[DFT-PBEsol] Fe5NiSi2 (space group #115): magnetization M = 1.2 μ_B/atom
[HISS] Mn2ZnGa (space group #139): magnetization M = 0.0 μ_B/atom
[DFT (LDA)] FeIr3Ga2 (space group P4/mmm): magnetization M = 0.7 μ_B/atom
[DFT-PBEsol] MnFe3Co3Ni (space group Pmm2), on the lattice of MnFe3Pt3Ni: magnetization M = 2.2 μ_B/atom
[DFT (r2SCAN)] Fe6PtPd (space group #225): magnetization M = 2.3 μ_B/atom
[PBE+U] MnFeO2F2 (space group Pmc21): magnetization M = 0.2 μ_B/atom
[DFT (LDA)] HfCoPdIn (space group #215) (remark: doubtful): magnetization M = 0.2 μ_B/atom
[DFT (LDA)] HfReS2Se2 (space group #164): magnetization M = 0.1 μ_B/atom
[DFT (r2SCAN)] MoFeGa (space group Imm2), spins up-up-down (remark: doubtful: it relaxed to a cell whose proportions differ from the given one's by over 8%): magnetization M = 0.2 μ_B/atom
[AM05] MnCoPtNi (space group Pmmm): magnetization M = 1.1 μ_B/atom
[mBEEF] MnAgCuAl (space group #216), (001) plane strained biaxially by -1%: magnetization M = 1.0 μ_B/atom
[rev-vdW-DF2] CrPTe3 (space group #12), (001) plane strained biaxially by +2%: magnetization M = 0.5 μ_B/atom
[hybrid DFT (HSE06)] CoNb2O6 (space group P42/mnm): magnetization M = 0.3 μ_B/atom
[DFT-PBEsol] BaMnOsO6 (space group P312), spins up-up-down (remark: doubtful): magnetization M = 0.1 μ_B/atom
[DFT-PBEsol] Sc3CoRh2Pt6 (space group #12), (001) plane strained biaxially by -1.2%: magnetization M = 0.1 μ_B/atom
[r2SCAN+rVV10] Ba2CuSi2O7 (space group #113), external pressure of 4 GPa: magnetization M = 0.1 μ_B/atom
[DFT (LDA)] VReFe4 (space group #216), (001) plane strained biaxially by +1%: magnetization M = 0.5 μ_B/atom
[LDA+U] FeO (space group #194), parallel spins: magnetization M = 2.0 μ_B/atom
[DFT (r2SCAN)] Fe2Ru9Cu (space group #123), ε_biax = +1.5% in the (001) plane, all other strains zero (remark: doubtful): magnetization M = 0.1 μ_B/atom
[rVV10] Cr2Br7Cl (space group #8): magnetization M = 0.4 μ_B/atom
[DFT (r2SCAN)] RbBiV2O6 (space group #121): magnetization M = 0.2 μ_B/atom
[r2SCAN+rVV10] CrRhPtPd (space group #99): magnetization M = 0.0 μ_B/atom
[DFT-PBEsol] ScIrCoGe (space group #216): magnetization M = 0.3 μ_B/atom
[MS-PBEl] Mn3Cd11 (space group #12): magnetization M = 0.8 μ_B/atom
[GAM] high-temperature V3O5 (space group #15), external pressure of 2.5 GPa: magnetization M = 0.6 μ_B/atom
[DFT-PBEsol] Fe2Mn3Pt2Ni (space group #25), (001) plane strained biaxially by +1.5%: magnetization M = 1.6 μ_B/atom
[vdW-DF2] VMn2Si (space group #123), (001) plane strained biaxially by -1.5%: magnetization M = 0.2 μ_B/atom
[DFT (LDA)] Mn2CoGe (space group P4/mmm): magnetization M = 1.4 μ_B/atom; vs experiment: Mn2CoGe (F-43m): saturation moment per atom = 0.7475 μB (polycrystal, 5 K, SQUID)
[DFT-PBEsol] FeCu7 (space group #139): magnetization M = 0.4 μ_B/atom
[optPBE-vdW] Hf2NbMn3 (space group R-3m): magnetization M = 0.4 μ_B/atom
[DFT (r2SCAN)] La3CrReO9 (space group #2): magnetization M = 0.0 μ_B/atom
[hybrid DFT (HSE06)] Co2Pd2Cu (space group #107): magnetization M = 0.8 μ_B/atom